{"compound": "Be2S4SeZn3", "space_group": "R3m, #160", "method": "DFT (PBE)", "computed widest gap near the Fermi level [eV]": 2.103, "computed gap between filled and empty levels [eV]": 2.103}
{"compound": "ordered Cs2.5Rb0.5AuGe4", "space_group": "Pm, #6", "method": "DFT (PBEsol)", "formation energy [eV per atom]": -0.29}
{"compound": "Sr2FeH6", "space_group": "Fm-3m", "system": "(111) surface, 17.2 Å film", "method": "DFT (PBEsol)", "remark": "doubtful", "computed smallest direct gap [eV]": 1.222}
{"compound": "ordered Hf0.5Zr0.5S1.5Se0.5", "space_group": "Pm, #6", "system": "two-dimensional (2D) nanosheet, 1L nanosheet", "method": "PBE+D3(BJ)", "electron affinity [eV]": 5.17}
{"compound": "ordered MoSe0.5Te1.5", "space_group": "P21/m, #11", "system": "two-dimensional (2D) nanosheet, 1L nanosheet", "method": "r2SCAN+rVV10", "remark": "doubtful", "ionization energy [eV]": 5.29}
{"compound": "Se8TaV", "space_group": "P422, #89", "method": "DFT (PBEsol)", "density of states within about 0.4 eV of the Fermi level [states/eV per atom]": 0.308}
{"compound": "2H-GaS", "system": "two-dimensional (2D) nanosheet, 3L", "method": "HSE06@PBE", "computed band gap [eV]": 2.51, "expt.": "GaS (beta-GaS, hexagonal layered, P63/mmc): band gap = 2.44 eV (few layers, 10.3 nm, spectroscopic imaging ellipsometry)"}
{"compound": "B6CoFeNi4", "space_group": "Cm, #8", "method": "PET-OMat-S (machine-learned potential)", "shear modulus (Hill average) [GPa]": 119.3, "Young's modulus (Hill average) [GPa]": 311.6, "highest zone-centre vibration of the computed cell [cm⁻¹]": 753.6, "energy of mixing from CoNi2B3 and FeNi2B3 in the C2/m structure [meV/atom]": -0.360}
{"compound": "(110) B2 RuSc surface", "system": "thickness t = 4.5 Å", "method": "DFT (PBE)", "density of states within about 0.2 eV of the Fermi level [states/eV per atom]": 1.772}
{"compound": "SSeZr", "space_group": "P3m1, #156", "system": "two-dimensional (2D) nanosheet, 3L", "method": "HSE06@PBE", "remark": "doubtful: differences from other cells or methods may come from unequal k-meshes, smearings or other settings", "computed smallest direct gap [eV]": 2.193}
{"compound": "ordered Zr2Ta0.5Nb0.5WC4", "space_group": "P-1, #2", "method": "SevenNet-l3i5 (machine-learned potential)", "transverse speed of sound in a polycrystal [km/s]": 3.924, "elastic Debye temperature [K]": 569.2}
{"compound": "(11-20) PbSSeSn surface", "space_group": "R3m, #160", "system": "thickness t = 6.4 Å", "method": "DFT (PBE)", "mean distance to the nearest neighbour [Å]": 2.656, "distance between the film's outermost nuclei [Å]": 4.200, "shortest distance between two atoms [Å]": 2.543}